- LuScSi2O7 (space group C2): AM05 (remark: doubtful: it includes the strain energy of another functional's geometry) E_f -3.21 eV atom⁻¹
- BiGaNi2O6 (space group R3): PBE+U unit-cell parameter a 5.262 Å, c 14.09 Å
- CSiSnTi (space group Pmm2): DFT-PBEsol density of states within about 0.2 eV of the Fermi energy 0.701 states/eV per atom, average band velocity magnitude at EF 2.559 10⁵ m/s, degree of spin polarisation around EF 6.19 %, highest spin magnetic moment among all atomic sites 0.702 μ_B
- HgPb5S6 (space group P-6m2): PET-OMat-S (machine-learned potential) atomic volume 32.0 A^3/atom
- KPb2PCl2 (space group P-6m2): DFT-r2SCAN directional harmonic mean hole mass ⟨1/mh*⟩⁻¹ 0.617 m_0, modulus of rigidity (Hill average) 15.86 GPa, aggregate Young's modulus Y (VRH) 41.32 GPa, second-order elastic constant C11 50.57 GPa, second-order elastic constant C12 27.17 GPa
- Ba2HgO4Zn (space group P4/mmm): PET-OMat-S (machine-learned potential) lowest optical phonon frequency at Γ (imaginary shown as negative) 50.54 1/cm
- SrGa2Se4 (space group Cccm), +1.2% biaxial strain in the (010) plane: DFT-r2SCAN unit-cell parameter a 6.369 Å, b-axis length 10.90 Å, c 11.17 Å, density ρ 4.650 g/cm3, mean nearest-neighbour distance 2.542 Å, d_min(Ga–first shell) 2.409 Å
- Si, sheet: DFT-PBEsol average in-plane Young's modulus Y2D 70.36 N/m
- germanium(IV) oxide (space group I4_1/amd): DFT-PBEsol atomic volume 10.5 A^3/atom [lab value: GeO2 (P42/mnm): volume 9.22 Å³/atom (diffraction)]
- CuNd2S4 (space group I4/mmm): DFT-PBEsol atomic volume 20.1 A^3/atom
- CNa2SeZn2 (space group P4mm): PET-OMat-S (machine-learned potential) atomic volume 18.3 A^3/atom
- Ag5CuSn2 (space group Pm), -3% strain applied along the [100] axis: SevenNet-0 (machine-learned potential) atomic volume 18.6 A^3/atom
- C2NbTa (space group P4/mmm): PET-OMat-S (machine-learned potential) (remark: without LO-TO splitting) ω_max(Γ) 570 1/cm
- HfOSe, 2D form: DFT-PBE lowest optical phonon frequency at Γ (imaginary shown as negative) 125.4 1/cm
- InN3Sc2 (space group P-3m1): DFT-r2SCAN directional harmonic mean hole mass ⟨1/mh*⟩⁻¹ 0.417 m_0
- cubic CaZrO3 (space group Pm-3m): DFT-r2SCAN atomic volume 13.8 A^3/atom [lab value: volume 12.99 Å³/atom (diffraction)]